orthorhombic CaC₂ [Pnma] | HSE | computed direct band gap 3.59 eV
rhombohedral Tl₃SbS₃ [R3m] | HSEsol | computed direct band gap 1.04 eV | computed band gap with SOC 0.86 eV | crystal density 7.18 g/cc | decomposition energy ΔEd (compound minus competing phases) 52 meV/atom; vs lab value: band gap = 1.78 eV (optical spectroscopy)
double perovskite InNaCs₂F₆ | HSE | computed direct band gap 7.97 eV
orthorhombic IrPSe [Pca2₁] | HSE06+D3 | computed direct band gap 2.98 eV | crystal density 10.61 g/cc | decomposition energy ΔEd (compound minus competing phases) -183 meV/atom; vs lab value: IrPSe (pyrite-type derivative): density = 10.3 g/cm³ (298 K, ordered, X-ray density)
orthorhombic Rb₂S₃ [Cmc2₁] | GGA-PBE | computed direct band gap 1.37 eV
orthorhombic PdK₂P₂ [Cmcm] | HSE | computed direct band gap 2.04 eV | crystal density 3.06 g/cc; vs lab value: density = 3.142 g/cm³ (K2PdAs2 type, X-ray)
orthorhombic CdAg₂SeI₂ [Cmc2₁] | HSE06+D3 | computed direct band gap 2.13 eV | crystal density 5.77 g/cc | decomposition energy ΔEd (compound minus competing phases) 48 meV/atom
orthorhombic VSbO₄ [Cmmm] | HSE | computed direct band gap 2.63 eV
tetragonal TaLi₃O₄ [I4̄2m] | HSE | computed direct band gap 7.30 eV | crystal density 4.83 g/cc | decomposition energy ΔEd (compound minus competing phases) 55 meV/atom; vs lab value: TaLi3O4 (alloy, Fm-3m): smallest direct gap = 4.95 eV (diffuse reflectance)
cubic AlTlCs₂H₆ [Fm3̄m] | HSE | computed direct band gap 2.65 eV
triclinic Hg₂AgXe₂I₅ [P1] | HSE | computed direct band gap 2.38 eV
trigonal Be₃B₂O₆ [P31m] | r²SCAN | computed direct band gap 8.77 eV
Tl2NiCoCl6 [P4/mmm] | r2SCAN+U+rVV10 | computed direct band gap 2.58 eV
cubic KCs₂SbBr₆ [Fm3̄m] | HSEsol | computed direct band gap 3.54 eV | computed band gap with SOC 3.42 eV | crystal density 3.77 g/cc | decomposition energy ΔEd (compound minus competing phases) 38 meV/atom
orthorhombic CuGeO₃ | r2SCAN+rVV10 | computed direct band gap 1.95 eV; vs lab value: CuGeO3 (dehydrated dioptase type, R-3): band gap = 3.47 eV (powder, 300 K, UV-VIS reflectance)
jeppeite (Ti₆K₂O₁₃) | r²SCAN | computed direct band gap 3.37 eV; vs lab value: band gap = 3.5 eV (powder)
rhombohedral Mg₅SeS₄ [R3̄m] | r2SCANh | computed direct band gap 4.24 eV | crystal density 3.01 g/cc | decomposition energy ΔEd (compound minus competing phases) 11 meV/atom
LaSe2 [P21/c] | HSE06+D3 | computed direct band gap 1.08 eV | crystal density 6.64 g/cc
monoclinic Mn₇K₄As₆ [C2] | r²SCAN | computed direct band gap 0.79 eV
tetragonal ThCl₄ [I422] | HSE | computed direct band gap 4.31 eV
RuRhGaGe2 [P-4c2] | HSE | computed direct band gap 0.48 eV
monoclinic MgHo₂O₄ [C2/m] | r²SCAN (remark: 4f levels left out) | computed direct band gap 3.65 eV
As2O3 [P-421c] | GGA-PBE | computed direct band gap 3.55 eV; vs lab value: As2O3 (monoclinic, P21/c): band gap = 4.0 eV
monoclinic IrPbCa₂O₆ [P2₁] | HSE | computed direct band gap 1.59 eV | crystal density 7.18 g/cc